Calculations on rhombohedral CaAl2TiO6 in R3, #146 with PBEsol yield a volume per atom of 9.8 Å^3/atom. With rVV10, we obtain for trigonal TaWS3Te in P3m1, #156 a volume per atom of 21.0 Å^3/atom. With r2SCAN, we obtain for tetragonal Rh2IrSb in I4/mmm, #139 a volume per atom of 15.3 Å^3/atom. With r2SCAN, we obtain for tetragonal ScSbSe in P4/nmm, #129 (+3% axial strain in the [001] direction) a volume per atom of 24.9 Å^3/atom. Calculations on trigonal SrMg5As4 in P-3m1, #164 with PET-OMAD-S (machine-learned potential) yield a volume per atom of 22.7 Å^3/atom. With MACE-MPA-0 (machine-learned potential), we obtain for tetragonal VMnCd in I4mm, #107 a volume per atom of 15.2 Å^3/atom. Calculations on tetragonal RuSn2 in I4/mcm, #140 (under biaxial strain of -1% in the (110) plane) with r2SCAN yield a volume per atom of 19.3 Å^3/atom. In experiments on unstrained RuSn2 (I4/mcm), the volume is 19.37 Å³/atom (diffraction). With r2SCAN, we obtain for tetragonal ordered RbBa0.5Sr0.5Sb in P-4m2, #115 a volume per atom of 47.5 Å^3/atom.